compound & symmetry & system & method & remark & result & observed \\
\hline
Mg2TeO5 & C2/c & neutral Mg-on-Te antisite, 48-atom cell & revPBE0 & - & calculated maximum gap around the Fermi energy 3.430 eV; calculated energy gap between occupied and unoccupied states 3.430 eV; net spin magnetisation per cell 4 μB; largest on-site spin moment 0.842 μB & - \\
LaPtSbO6 & P312 & neutral Sb vacancy, 54-atom cell & PBE0 & - & calculated maximum gap around the Fermi energy 2.301 eV; calculated energy gap between occupied and unoccupied states 1.019 eV; net spin magnetisation per cell 1 μB; largest on-site spin moment 0.157 μB & - \\
FrLuS2 & P63/mmc & - & HSE06 & - & calculated maximum gap around the Fermi energy 2.862 eV; calculated energy gap between occupied and unoccupied states 2.862 eV & - \\
InGa4AlP6 & Pmm2 & neutral Al(Ga) defect (site 4 of 4), 24-atom supercell & HSE06 & - & calculated maximum gap around the Fermi energy 2.167 eV; calculated energy gap between occupied and unoccupied states 2.167 eV & - \\
Sn4GeS4Se6 & P3m1 & In substituting for Sn (site 2 of 4), 1 in 12 & HSE06+D3(BJ) & - & calculated maximum gap around the Fermi energy 0.452 eV; calculated energy gap between occupied and unoccupied states 0.000 eV & - \\
Pb7S5Se2 & C2/m & Au substituting for Pb (site 4 of 4), 1 in 21 & HSE06 & - & calculated maximum gap around the Fermi energy 0.856 eV; calculated energy gap between occupied and unoccupied states 0.000 eV & - \\
In6Ga2TeSe7 & - & sheet & HISS & - & calculated maximum gap around the Fermi energy 2.598 eV; calculated energy gap between occupied and unoccupied states 2.598 eV & - \\
Tl5Te2Br & I4/mcm & neutral Vac(Br) defect, 32-atom supercell & r2SCAN+rVV10 & - & calculated maximum gap around the Fermi energy 0.218 eV; calculated energy gap between occupied and unoccupied states 0.000 eV & - \\
Cu2SiS3 & Cmc21 & B(Si) defect, 1-in-6 replacement & HSE06+SOC & doubtful: the k-mesh, or the interpolation on it, may be too coarse & calculated maximum gap around the Fermi energy 1.990 eV & undoped Cu2SiS3 (Cc): band gap 2.56 eV (powder) \\
delafossite CuGaO2 & R-3m & - & HSE06 & - & calculated maximum gap around the Fermi energy 2.429 eV; calculated energy gap between occupied and unoccupied states 2.429 eV & band gap 2.55 eV (powder, optical absorption) \\
Ba2YB2O6Cl & P21/m & neutral Vac(O) defect (site 2 of 4), 48-atom supercell & r2SCAN & - & calculated maximum gap around the Fermi energy 2.582 eV; calculated energy gap between occupied and unoccupied states 2.582 eV & - \\
Bi5SbS4Te5 & P3m1 & As(S) defect (site 1 of 4), 1-in-12 replacement & HSE06+D3(BJ) & - & calculated maximum gap around the Fermi energy 0.732 eV; calculated energy gap between occupied and unoccupied states 0.000 eV & - \\